First-principles data

TiCrC2 (R-3m), (11-20) surface, 7.3 Å film / RPBE (remark: doubtful) / mean density of states in a window of roughly ±0.2 eV centred on E_F: 0.562 states/eV per atom
orthorhombic ordered Sc0.6In0.4N(010) (Immm), 4.6 Å thick film / PBE (remark: doubtful: it includes the strain energy of another functional's geometry) / surface energy: 0.80 J/m^2
rhombohedral Al6 O12 W1 (R-3) / PBEsol / V/N: 9.1 A^3/atom
trigonal Ge2 Sn1 (P3m1), neutral Ge antisite on the Sn site (site 2 of 2), 24-atom simulation cell / r2SCAN / mean density of states in a window of roughly ±0.4 eV centred on E_F: 0.058 states/eV per atom
Bi1 Sb1 Se2 Te1, ultrathin sheet / r2SCAN / E_vac − E_VBM: 5.84 eV
D019 Ti3In(0001), 4.7 Å thick film / revPBE / mean density of states in a window of roughly ±0.2 eV centred on E_F: 2.195 states/eV per atom
orthorhombic O4 Si1 Ti1(010) (Cmmm), 12.7 Å thick film / PBE / mean nearest-neighbor separation: 1.825 Å / vertical distance between the film's topmost and bottommost nuclei: 12.12 Å / closest atom–atom distance: 1.714 Å
Ta3AlC2 MAX phase, W on the Ta site (6-fold site), 16.7% W doping / r2SCAN / mean density of states in a window of roughly ±0.4 eV centred on E_F: 0.295 states/eV per atom
monoclinic Ge1 Lu2 O7 Si1 (Cm) / WC (remark: doubtful) / harmonic mean of the directional hole effective masses: 3.208 m0
tetragonal ordered Mg0.5Cd0.5Se(110) (I-42d), 6.4 Å thick film / MACE-MPA-0 (machine-learned potential) / surface energy: 0.37 J/m^2
rhombohedral As2 Be1 Ge1 (R3m), Ga on the Ge site, sublattice concentration 1/7 / LDA (remark: doubtful: it includes the strain energy of another functional's geometry) / ΔE_sub: -0.30 eV
tetragonal Ba1 O4 Sr1 Ti1(100) (I4mm), 7.9 Å thick film / rigid-ion Morse (force field) / surface energy: 1.07 J/m^2
zabuyelite (Li2CO3) (C2/c) / r2SCAN / computed direct gap E_g,dir: 5.859 eV [observed: optical gap 7.5 eV (roughly, between 7.1 and 7.6 eV by the onset's assumed shape, at 295 K, by reflection electron energy loss spectroscopy)]
spinel CdGa2O4 (Fd-3m), neutral Cd monovacancy, 28-atom simulation cell / r2SCAN / total spin moment m_s of the cell: 1.999 μ_B / maximum spin magnetic moment on a single atom: 0.430 μ_B
Au3In (Pmmn), (100) surface, 4.7 Å film / PET-OMat-S (machine-learned potential) / surface energy: 0.53 J/m^2
PtPdSe2TeS, sheet / PBEsol (remark: doubtful) / E_vac − E_VBM: 5.30 eV
HfZrS4 (P2/m), sheet, 2 layers / SevenNet-l3i5+D3(BJ) (machine-learned potential) / energy of cleavage: 0.40 J/m^2
tetragonal Al3 Co1 Ni1 Pt1(110) (P4mm), 4.1 Å thick film / PBE / surface energy: 1.69 J/m^2
trigonal ordered Mg0.25Cd0.25Zn0.5S (P3m1), neutral Cd monovacancy, (0001)-oriented, in-plane biaxial strain of +1.5%, supercell size 32 atoms / LDA / maximum spin magnetic moment on a single atom: 0.000 μ_B
sulvanite-type Cu3TaS4 (P-43m), Ni substituting for Cu, 1 in 12 / PBEsol / length of lattice vector a: 5.430 Å / mean dopant–neighbour distance over the 4 closest atoms: 2.274 Å / relative change in volume per atom: -0.594 %
trigonal N2 Si1 Zn1 (P3m1), neutral N monovacancy (next to 3 Si and 1 Zn), 36-atom host supercell, chemical potentials taken from the elemental phases / PBE+D3 (remark: doubtful: it includes the strain energy of another functional's geometry) / E_form: 4.63 eV
hexagonal Al2 Bi2 Cl8 Cu2 S3 (P63/m), ultrathin sheet, 2L / PBE+D3(BJ) / E_vac − E_VBM: 6.19 eV
hexagonal-diamond Ge (P63/mmc), (0001) surface, 13.4 Å film, hydrogen-capped / rSCAN / CBM depth below vacuum: 4.27 eV
trigonal Ge2 Si3 Sn1 (P3m1), B on the Si site (next to 3 Si and 1 Sn), sublattice concentration 1/12 / PW91 / mean density of states in a window of roughly ±0.4 eV centred on E_F: 0.091 states/eV per atom
NaSrAs (P-62m), (10-10) surface, 6.7 Å film / PW91 / computed energy gap: 0.30 eV
trigonal ordered In0.5Ga0.5N(11-20) (P3m1), 8.4 Å thick film / HSE06@PBE / computed direct gap E_g,dir: 1.678 eV [observed: In0.5Ga0.5N (alloy, wurtzite, P63mc): band gap 1.75 eV (film, 295 K, optical absorption)]
MoP (P-6m2), (11-20) surface, 11.2 Å film / LDA / mean density of states in a window of roughly ±0.2 eV centred on E_F: 0.740 states/eV per atom
monoclinic ordered Zr0.25Ti0.75Si2 (Cm), neutral Zr antisite on the Ti site (site 1 of 2), 24-atom host supercell, chemical potentials taken from the elemental phases / SevenNet-l3i5 (machine-learned potential) / E_form: 0.04 eV
tetragonal Bi1 Cu1 O1 Te1(100) (P4/nmm), 6.1 Å thick film / r2SCAN (remark: doubtful: it includes the strain energy of another functional's geometry) / surface energy: 0.45 J/m^2
zinc-blende GaAs(110) (F-43m), 10.0 Å thick film / r2SCAN / E_vac − E_VBM: 5.17 eV [observed: ionisation energy 5.47 eV ((110) face, 300 K, photoelectric threshold)]
chalcopyrite CdSiAs2(110), 6.3 Å thick film / PBE / E_vac − E_VBM: 5.08 eV
trigonal ordered MoVSe0.5Te3.5 (P3m1) / rVV10 / formation enthalpy: -0.25 eV atom⁻¹